DFT results

## niobium arsenide (P-6m2)
PBE+D3(BJ)-ATM results
V/N: 17.2 Å³ per atom
expt.: NbAs (I41md): volume = 17.39 Å³/atom (diffraction)

## RuSi2 (Fm-3m)
RPBE results
V/N: 15.6 Å³ per atom

## SnZrAs2I2 (P2/m), +2% biaxial strain in the (100) plane
PBE+D3(BJ) results
V/N: 30.0 Å³ per atom

## LuScLa2O6 (Pm), -0.5% uniaxial strain along [001]
CHGNet 0.3.0 (machine-learned potential) results
V/N: 14.8 Å³ per atom

## iron aluminate (Fd-3m)
CHGNet 0.3.0 (machine-learned potential) results
V/N: 10.0 Å³ per atom
expt.: volume = 9.69 Å³/atom (diffraction)

## α-cristobalite germanium dioxide
r2SCAN+SOC results
V/N: 14.7 Å³ per atom
expt.: GeO2 (P42/mnm): volume = 9.21 Å³/atom (diffraction)

## BaAl2SnO6 (R32)
MACE-MPA-0+D3(BJ) (machine-learned potential) results
V/N: 11.4 Å³ per atom

## Au2Ag (Cmmm)
SevenNet-l3i5 (machine-learned potential) results
V/N: 18.5 Å³ per atom

## Mg3FeSi2O8 (Pmc21), +0.75% uniaxial strain along [010]
PBEsol results
V/N: 10.5 Å³ per atom

## Cd2Zn6S5Se3 (P3m1), +1.5% biaxial strain in the (11-20) plane
PBEsol results
V/N: 22.1 Å³ per atom

## Cd3HgZn2Se6 (P3m1)
PBE results
V/N: 27.8 Å³ per atom

## rock-salt lanthanum nitride (Fm-3m)
PBE results
V/N: 18.7 Å³ per atom
expt.: volume = 18.62 Å³/atom (diffraction)